Simulation summary

corundum-type V₂O₃ [R3̄c, No. 167]; DFT (LDA); magnetization M: 0.49 μ_B/atom
rhombohedral CdCN₂ [R3̄m, No. 166], ε_biax = +0.5% in the (0001) plane; rev-vdW-DF2; volume per atom: 13.6 Å3/atom [observed: unstrained CdCN2 (R-3m): volume 13.10 Å³/atom (diffraction)]
Cs2K3NaH4F2 [C2], +0.5% biaxial strain in the (001) plane; DFT (PBEsol) (remark: without LO-TO splitting); top zone-centre optical mode: 868 cm⁻¹
monoclinic KHClI [Pm, No. 6]; DFT (PBEsol); ΔH_f: -1.09 eV atom⁻¹
tetragonal YLuNbAsO₈ [I4̄m2, No. 119]; PET-OMAD-S (machine-learned potential); bulk modulus: 120 GPa
rhombohedral LaFBrI [R3m, No. 160]; rVV10 (remark: without LO-TO splitting); top zone-centre optical mode: 282 cm⁻¹
orthorhombic Ti₄Pt₄Ge₃Si [Amm2, No. 38]; DFT (PBEsol) (remark: doubtful); static dielectric constant κ: 23.8
tetragonal La₅Au [P4/mmm, No. 123]; r2SCAN+rVV10+SOC; DOS near E_F (about ±0.4 eV): 1.292 states/eV per atom